compound; symmetry; system; theory; remark; result; measured
hexagonal disodium peroxide; P-62m; -; r2SCAN; -; "lowest optical phonon frequency at Γ (imaginary shown as negative) 162.8 cm^-1; mean κ_lat (T = 300 K) 4.878 W m⁻¹ K⁻¹; κ_lat ⊥ c at 300 K 4.910 W m⁻¹ K⁻¹; κ_L along the c axis at 300 K 4.815 W m⁻¹ K⁻¹; κ_l,avg (300 K, no isotope scattering) 4.879 W m⁻¹ K⁻¹"; -
MoN; P63/mmc; -; MACE-MPA-0 (machine-learned potential); -; lowest optical phonon frequency at Γ (imaginary shown as negative) 105.3 cm^-1; -
tetragonal cadmium silicon diphosphide; I-42d; -; PBEsol; -; "lowest optical phonon frequency at Γ (imaginary shown as negative) 64.16 cm^-1; mean κ_lat (T = 300 K) 12.44 W m⁻¹ K⁻¹; κ_lat ⊥ c at 300 K 12.84 W m⁻¹ K⁻¹; κ_L along the c axis at 300 K 11.62 W m⁻¹ K⁻¹; κ_l,avg (300 K, no isotope scattering) 12.81 W m⁻¹ K⁻¹"; thermal conductivity 13.6 W/(m K) (295 K)
monoclinic ordered MgSb1.5As0.5; C2; -; PBEsol; -; lowest optical phonon frequency at Γ (imaginary shown as negative) 52.63 cm^-1; -
Ba2V3O9; P21; +1% biaxial strain in the (001) plane; PBEsol; -; lowest optical phonon frequency at Γ (imaginary shown as negative) 49.36 cm^-1; -
tetragonal BaMgO2; P4/nmm; -; PBEsol; -; "lowest optical phonon frequency at Γ (imaginary shown as negative) 80.34 cm^-1; ⟨ε_∞⟩ 4.050; long-wavelength refractive index n_∞ averaged over polarisation directions 2.013; birefringence (n_e − n_o) 0.068"; -
orthorhombic R-12; Fdd2; -; MACE-MPA-0+D3(BJ) (machine-learned potential); doubtful: it relaxed to a cell whose proportions differ from the given one's by over 8%; lowest optical phonon frequency at Γ (imaginary shown as negative) 21.65 cm^-1; -
B19 MoPt; -; +1% strain applied along the [001] axis; HSE06; -; lowest optical phonon frequency at Γ (imaginary shown as negative) 97.18 cm^-1; -
Nb6Cu3Ag; Amm2; -0.75% biaxial strain in the (010) plane; PET-OMat-S (machine-learned potential); -; lowest optical phonon frequency at Γ (imaginary shown as negative) 45.24 cm^-1; -
ZrPtIn; P63/mmc; -; PET-OMAD-S (machine-learned potential); -; lowest optical phonon frequency at Γ (imaginary shown as negative) 44.76 cm^-1; -
monoclinic TiPt2Se5Te; Cm; 3 GPa; r²SCAN+D3(BJ); -; lowest optical phonon frequency at Γ (imaginary shown as negative) 46.19 cm^-1; -
CuAgIn2Se2Te2; P1; -; PET-OMat-S (machine-learned potential); -; lowest optical phonon frequency at Γ (imaginary shown as negative) 38.66 cm^-1; -